DFT-r2SCAN predicts that TmNb₂Fe₉ in R3̄m, #166 has a bulk modulus K of 155 GPa.

DFT-r2SCAN predicts that Y₂Os in Pnma, #62 has a bulk modulus K of 86 GPa.

DFT-r2SCAN gives CuTa₃O₈ in P2₁/c, #14 a bulk modulus K of 149 GPa.

DFT-r2SCAN gives SrLaCu4 in Immm a bulk modulus K of 61 GPa.

DFT-r2SCAN gives MgNiIr in Imma, #74 a bulk modulus K of 176 GPa.

r²SCAN+rVV10 gives monoclinic zinc metasilicate pyroxene a bulk modulus K of 98 GPa. In the lab, it shows a bulk modulus of 75 GPa (clinopyroxene HT-C2/c).

r²SCAN+rVV10 gives LaBi₃O₄Br₄ in Amm2, #38 a bulk modulus K of 43 GPa.

DFT-r2SCAN predicts that Sc6Co5 in Immm has a bulk modulus K of 88 GPa.

DFT-r2SCAN gives LuAg₂Cd in Fm3̄m, #225 a bulk modulus K of 88 GPa.

DFT-r2SCAN gives SrMg₉Ag₃ in C2/m, #12 a bulk modulus K of 46 GPa.

DFT-r2SCAN gives molybdenum phosphide in P6̄m2, #187 a bulk modulus K of 230 GPa. In the lab, it shows a bulk modulus of 213 GPa (WC-type hexagonal, powder, 300 K, high-pressure synchrotron XRD).

DFT-r2SCAN predicts that CaGe(BO₃)₂ in R3̄, #148 has a bulk modulus K of 143 GPa.

r²SCAN+rVV10 predicts that K₃Ag₄Te₄ in I4̄3m, #217 has a bulk modulus K of 35 GPa.

DFT-r2SCAN gives Ti₃W₂Re₃ in Immm, #71 a bulk modulus K of 254 GPa.

DFT-r2SCAN predicts that Y₃Cu₄Si₄ in Immm, #71 has a bulk modulus K of 114 GPa.

DFT-r2SCAN gives Hf₂Al₄C₅ in R3̄m, #166 a bulk modulus K of 198 GPa.

DFT-r2SCAN predicts that Hf3Ge2 in P4/mbm has a bulk modulus K of 143 GPa.

r²SCAN+rVV10 predicts that Nd₅Bi₄Te in I4/m, #87 has a bulk modulus K of 59 GPa.

DFT-r2SCAN predicts that antipovite (Cu₅O₂(PO₄)₂) has a bulk modulus K of 76 GPa.

DFT-r2SCAN gives Na₃Sr₉Rh₂ in P3̄m1, #164 a bulk modulus K of 15 GPa.

DFT-r2SCAN gives NbPt2Zn in I4/mmm a bulk modulus K of 222 GPa.

DFT-r2SCAN predicts that Sc₃Hf₄N₈ in C2/m, #12 has a bulk modulus K of 221 GPa.

DFT-r2SCAN gives Ca3Be2Si4 in C2/m a bulk modulus K of 69 GPa.

DFT-r2SCAN predicts that Sr₃₂V₇WN₃₂ in P1, #1 has a bulk modulus K of 69 GPa.

DFT-r2SCAN predicts that orthorhombic copper germanium selenide has a bulk modulus K of 68 GPa.

r²SCAN+U predicts that W₂O₂(PO₄)(P₂O₇) in P2₁/c, #14 has a bulk modulus K of 40 GPa.

r²SCAN+rVV10 predicts that Zr₃Te₂ in I4/mmm, #139 has a bulk modulus K of 53 GPa.

DFT-r2SCAN gives magnesium orthotellurate in R3, #146 a bulk modulus K of 151 GPa.

r²SCAN+rVV10 predicts that GaSiSe in R-3m has a bulk modulus K of 41 GPa.

DFT-r2SCAN gives Lu₆Ge₄O₁₇ in P2/c, #13 a bulk modulus K of 123 GPa.

DFT-r2SCAN gives NiIn₂ in I4/mmm, #139 a bulk modulus K of 93 GPa.

r²SCAN+rVV10 gives NaCa₈Mn₁₅Sb₁₆ in Cm, #8 a bulk modulus K of 47 GPa.